According to DFT (r2SCAN), cubic Sc6In2N(111) surface (space group #225) has a work function of 3.9 eV.

According to r2SCAN+rVV10, c-BN(100) covered by CoSi2(110), fit 2 (remark: this method failed a lab check: work of separation) has a work of separation of 3.33 J/m².

At the r2SCAN+rVV10 with HSE06 band edges level, the CuScO2(11-20)/tetragonal BaTiO3(100) heterointerface shows a valence offset (film less substrate) of 1.35 eV and a conduction offset (film less substrate) of 1.72 eV.

According to r2SCAN+rVV10 with HSE06 band edges, ML Sb2Te3 contacted by Ti(11-20) (remark: the sheet didn't stay whole; this method failed a lab check: a barrier's change between two contacts, against spectra) has an electron barrier of -0.00687 eV and a hole barrier of 0.741 eV.

According to r2SCAN+rVV10, BaF2(111) covered by Ag(111) (remark: this method failed a lab check: work of separation) has a work of separation of 0.425 J/m².

According to r2SCAN+rVV10 with HSE06 band edges, the SiO2(100) (P41212)/cubic ZrO2(110) heterointerface has a valence offset (film less substrate) of -0.443 eV and a conduction offset (film less substrate) of 2.12 eV.

At the r2SCAN+rVV10 with HSE06 band edges level, the Ta2B(001)/BaZrO3(100) interface (remark: this method failed a lab check: a barrier's change between two metals on one substrate) shows an electron barrier of 1.06 eV and a hole barrier of 3.62 eV.

According to DFT (r2SCAN), GaAs(311) surface has a surface energy of 0.9 J/m². In experiments on GaAs (zinc-blende, F-43m), the surface energy is 0.86 J/m² ((110) face).

According to r2SCAN+rVV10 with HSE06 band edges, the PbI2(0001) [4H polytype]/CuInS2(110) heterointerface has a valence offset (film less substrate) of -1.12 eV and a conduction offset (film less substrate) of -0.105 eV.

According to DFT (r2SCAN), In on amorphous HfSiO4 (remark: a learned potential made the glass) has a work function of the parted electrode of 3.93 eV and a unrelaxed work of separation of 0.204 J/m².

According to DFT (r2SCAN), KTaO3 (space group R-3) has a formation energy of -2.9 eV per atom. Measurements on KTaO3 (perovskite, Pm-3m) find a formation enthalpy of -1408 kJ/mol (powder, calorimetry).

At the HSE06 + SOC level, a Zn0.5625Cd0.4375Te/MgSe0.375Te0.625 heterostructure on Zn0.625Cd0.375Te(001) shows an electron barrier from the first layer into the second of 0.383 eV, a hole barrier from the first layer into the second of 0.875 eV, a theoretical first layer's gap of 1.59 eV and a theoretical second layer's gap of 2.85 eV.